Calculated properties

At the DFT-PBEsol level, SnMg2GeO6 (R3, no. 146) ([1-100] axis strained uniaxially by -0.8%) shows a conduction-band effective mass of 0.31 m0. According to RPBE, BaCaAg2Si2 (Pmm2) (remark: doubtful: it relaxed to a cell whose proportions differ from the given one's by over 8%) has an E_form of -0.30 eV per atom. In the lab, VO2 (P21/c) shows a volume of 9.84 Å³/atom (diffraction). At the DFT-PBE level, vanadium(IV) oxide (I4/m, no. 87) shows an average volume per atom of 12.3 Å3/atom. At the DFT-PBEsol level, AlGa2InO6 (R3, no. 146) ([1-100] axis strained uniaxially by +1.5%) shows an average volume per atom of 10.2 Å3/atom. According to DFT-PBEsol, TiAl2BaO6 (P4/mmm, no. 123) (lattice parameters set to BaAl2HfO6 values) has a conduction-band effective mass of 0.93 m0. When Fe (fcc, Fm-3m) is measured, the saturation moment per atom is 2.5 μB (film, metastable fcc, epitaxial, high-spin, lattice constant 3.65 A). At the revPBE level, fcc Fe (Fm-3m) (remark: not the ground state) shows a net magnetic moment μ of 1.03 Bohr magnetons per atom. In the lab, Ni0.75Pd0.25 (alloy, Fm-3m) shows a saturation moment per atom of 0.59 μB. At the DFT-PBE level, Ni3Pd (Fm-3m, no. 225) shows a net magnetic moment μ of 0.50 Bohr magnetons per atom. When unstrained NaHF2 (R-3m) is measured, the highest zone-centre phonon is 1500 cm⁻¹ (A2u, HF2 asymmetric stretch, broad band, vibrational and neutron spectroscopy). At the MACE-MPA-0 (machine-learned potential) level, sodium hydrogen fluoride (R-3m, no. 166) ([0001] axis strained uniaxially by -2.4%) (remark: without LO-TO splitting) shows a top zone-centre optical mode of 1611 1/cm.